IrGe4 [P3121], interstitial F by r2SCAN => binding energy of one added F atom 2.06 eV, volume that one added F atom takes up 10.5 Å³, change of the cell's net moment with one F atom added 0.00 μB
monoclinic YTaN$_{3}$ [P2$_{1}$/c] by HSE06 => calculated band gap 2.20 eV
monoclinic Ba$_{2}$Ti$_{3}$O$_{8}$ [C2/m] by HSE06 => calculated band gap 4.32 eV
Ge2As2O7 [C2/c] by HSE06 => calculated least direct gap 5.59 eV, calculated band gap with spin-orbit coupling 5.58 eV, density 2.97 g/cm³, energy above competing phases 40 meV/atom
Ca2MnF6 [P-3m1] by r²SCAN+U => formation energy -3.81 eV/atom
orthorhombic sodium metatantalate (NaTaO$_{3}$) [Pnma] by HSE06 => calculated least direct gap 3.83 eV, calculated band gap with spin-orbit coupling 3.83 eV; vs experiment: band gap = 4.1 eV (orthorhombic, direct), band gap = 4.0 eV (perovskite, powder, diffuse reflectance)
Pd6Al [R-3m], (10-10) surface by r2SCAN => work function 4.91 eV
tetragonal Ca$_{2}$Pt$_{7}$InAs$_{3}$(105) slab [I$\bar{4}$m2] by r2SCAN => surface energy 1.09 J/m2
orthorhombic Ti$_{2}$Si$_{3}$(113) slab [Pmmn] by r2SCAN => surface energy 1.73 J/m2
tetragonal Sr$_{2}$LaPt [P4/nmm] by r2SCAN => net magnetic moment 0.00 μB/atom
tetragonal Mn$_{5}$Co$_{3}$ [P4/mmm] by r2SCAN => volume 12.2 Å³/atom
rhombohedral YTaC$_{2}$ [R$\bar{3}$m] by r2SCAN => elongation of the equilibrium shape 1.04, flatness of the equilibrium shape 1, share of the equilibrium shape on its main form of face 100 %, mean surface energy of the equilibrium shape 1.31 J/m², formation energy of a 5 nm particle -0.471 eV per atom, sphericity of the equilibrium shape 0.81
monoclinic CuAlTeS [Cc] by HSE06+D3 => net magnetic moment 0.00 μB/atom
tetragonal GdCo$_{4}$Sn$_{6}$ [I$\bar{4}$2m] by r2SCAN => shear modulus 56 GPa, Young's modulus 143 GPa
trigonal LiEuCu$_{2}$Ge$_{2}$ [P$\bar{3}$m1] by r2SCAN => volume 17.3 Å³/atom
orthorhombic Sc$_{3}$Ir$_{4}$Al(001) slab [Pmmm] by r2SCAN => surface energy 2.13 J/m2
LiGa2AsSe2 [I-4m2], (100) surface by r²SCAN+rVV10 => surface energy 0.69 J/m2
monoclinic ZnC$_{4}$N$_{2}$H$_{14}$Br$_{4}$ [P2$_{1}$/c] by G0W0 from r²SCAN => calculated band gap by G0W0 5.43 eV
trigonal La$_{2}$Al$_{7}$(11$\bar{2}$1) slab [P$\bar{3}$m1] by r2SCAN => surface energy 1.01 J/m2
tetragonal BeZnSi$_{2}$P$_{4}$ [I$\bar{4}$], interstitial hydrogen by r²SCAN, against HSE06's band edges => defect's donor level, below the conduction-band bottom 0.60 eV, defect's deepest level, from the nearer band edge 0.60 eV, defect's acceptor level, above the valence-band top 1.37 eV, formation energy of interstitial H⁺ at the valence-band top 0.78 eV
La2SnO5 [Pnma] by HSE06 => calculated band gap 4.43 eV
monoclinic Fe$_{2}$VSe$_{3}$ [P2$_{1}$/m] by r²SCAN+rVV10 => largest atomic moment 3.05 μB, magnetisation 0.00 T
triclinic Hg$_{8}$Cd$_{15}$PtSe$_{16}$S$_{8}$ [P1], non-spin-polarized by r²SCAN+rVV10 => density 6.44 g/cm³, cohesive energy 2.58 eV/atom
In2SnS [I-42d] by r²SCAN+rVV10 => density 5.17 g/cm³, energy above competing phases 80 meV/atom, cohesive energy 3.24 eV/atom